Calculations on a sheet of Ga2SeS with GGA-PBEsol yield a calculated smallest direct gap of 2.360 eV.
Calculations on ZrHf2SSe5 (P3m1) (+1% uniaxial strain along [0001]) with r2SCAN+rVV10 yield a calculated smallest direct gap of 1.400 eV.
Calculations on In$_4$TeSe$_2$S (P3m1) with PBE+D3(BJ) yield a calculated smallest direct gap of 0.260 eV.
Calculations on wurtzite ZnO (P63mc) (+2% uniaxial strain along [11-20], other dimensions held) with HSE06@PBE yield a calculated smallest direct gap of 2.382 eV. In experiments on unstrained ZnO (P63mc), the band gap is 3.2 eV (bulk).
Calculations on SnSi2 (I-4m2) (-1.5% biaxial strain in the (001) plane) with GGA-PBEsol yield a calculated smallest direct gap of 0.251 eV.
Calculations on CaB$_2$I$_8$ (P$\bar{3}$m1) with PBEsol+D3(BJ) yield a calculated smallest direct gap of 1.377 eV.
With GFN1-xTB (tight binding), we obtain for WMoSe$_4$ (P$\bar{6}$m2) (+2.4% biaxial strain in the (0001) plane, other dimensions held) a calculated smallest direct gap of 1.064 eV. Experiment gives unstrained WMoSe4 (alloy, P63/mmc) a smallest direct gap of 1.56 eV (optical absorption at room temperature).
With HSE, we obtain for InB5N6 (P-62m) a calculated smallest direct gap of 4.527 eV.
With PBE0@PBE, we obtain for SnSiO4 (P-3m1) a calculated smallest direct gap of 4.270 eV.
With GFN1-xTB (tight binding), we obtain for ZrTi$_3$O$_8$ (P2/m) a calculated smallest direct gap of 1.626 eV.
Calculations on Li2InScO4 (P-3m1) with GW (G0W0 from PBE) yield a calculated smallest direct gap of 3.870 eV.
Calculations on Cd$_3$Sc$_2$SiO$_8$ (Cm) (on the lattice of Cd3Ga2SiO8) with GGA-PBE yield a calculated smallest direct gap of 1.221 eV.
Calculations on RbGeBrI$_2$ (Cm) (+3.6% uniaxial strain along [001], other dimensions held) with PBE0 yield a calculated smallest direct gap of 2.200 eV.
With GW (G0W0 from PBE), we obtain for YGaAl$_2$N$_4$ (P3m1) (on the lattice of InGaAl2N4) a calculated smallest direct gap of 3.645 eV.
With HSE06@PBE, we obtain for AlB$_3$N$_4$ (Pmm2) (at 4.5 GPa) a calculated smallest direct gap of 4.337 eV.
With HSE, we obtain for oxygen (P3$_2$21) a calculated smallest direct gap of 6.009 eV.